Calculated properties

Calculations on NaCl-type PuSb with optB86b-vdW yield a net moment of 2.50 μB/atom. Experiment gives it a saturation moment per atom of 0.335 μB (magnetization along the easy [100] axis).
Calculations on Cu2PtCo (P4mm, tetragonal) with PBEsol+SOC yield a net moment of 0.47 μB/atom.
With MVS, we obtain for the Mn2NbHf (110) surface (P4/mmm, tetragonal) (4.3 Å thick film) a net moment of 1.00 μB/atom.
With HLE16, we obtain for the (11-20) surface of PbRuTeO6 (P312) (7.9 Å film) a net moment of 0.07 μB/atom.
Calculations on SnCoO3 (R-3, rhombohedral) with revTPSS yield a net moment of 0.60 μB/atom.
With mBEEF, we obtain for OsLiF6 (R-3, rhombohedral) a net moment of 0.38 μB/atom.
With optB88-vdW, we obtain for a 2D slab of OsNaOCl4 (C2/m, monoclinic) (layer count 2) (remark: doubtful) a net moment of 0.00 μB/atom.
With r²SCAN, we obtain for a 2D slab of CrV3Se8 (R-3m, rhombohedral) (1L) a net moment of 0.45 μB/atom.
With HSE, we obtain for the WCrN2 (11-20) surface (R3m, rhombohedral) (4.3 Å thick film) (remark: not the ground state) a net moment of 0.96 μB/atom.
With HSE, we obtain for the AuPd3Cr (001) surface (C2/c, monoclinic) (9.0 Å thick film) (remark: not the ground state) a net moment of 0.81 μB/atom.
Calculations on Hf2VSeS5 (Cm, monoclinic) with rVV10 yield a net moment of 0.11 μB/atom.
Calculations on a 2D slab of Ta2NiF12 (P-1, triclinic) (layer count 2) with LDA+U yield a net moment of 0.13 μB/atom.